| formula | symmetry | experimental value | theory | volume per atom [A^3/atom] |
|---|---|---|---|---|
| V2TeSe3 | Pm, no. 6 | - | r²SCAN+rVV10 | 21.8 |
| CuIn3 | P21/m, no. 11 | - | r2SCAN | 21.6 |
| NaLi2PuCl6 | R3, no. 146 | - | r2SCAN | 23.7 |
| Tb4OsBr4 | C2/c, no. 15 | - | r²SCAN+rVV10 | 28.4 |
| C14H12F2N4S2 | P-1 | - | r²SCAN+rVV10 | 10.1 |
| C8H2Cu2N12O | C2/c, no. 15 | - | r²SCAN+rVV10 | 12.6 |
| TlAlS2 | C2/c, no. 15 | - | r²SCAN+rVV10 | 24.5 |
| HfZrSbP | P63mc, no. 186 | - | r2SCAN | 20.9 |
| DyCu4In | F-43m | - | r2SCAN | 15.3 |
| SrMg2Ga | Cmcm, no. 63 | - | r2SCAN | 26.5 |
| Sc2OBr2 | C2/m | - | r²SCAN+rVV10 | 21.6 |
| ZnIn2SnAs4 | I-42m, no. 121 | - | r²SCAN+rVV10 | 26.5 |
| PuWB3 | P21/m | - | r2SCAN | 11.4 |
| LaRhAuGe2 | P4/nmm, no. 129 | - | r2SCAN | 19.8 |
| Heusler Cu2TiAl | - | volume 13.66 Å³/atom (diffraction) | r2SCAN | 13.4 |
| C22H14Cl2F4N6O2Zn | C2, no. 5 | - | r²SCAN+rVV10 | 10.7 |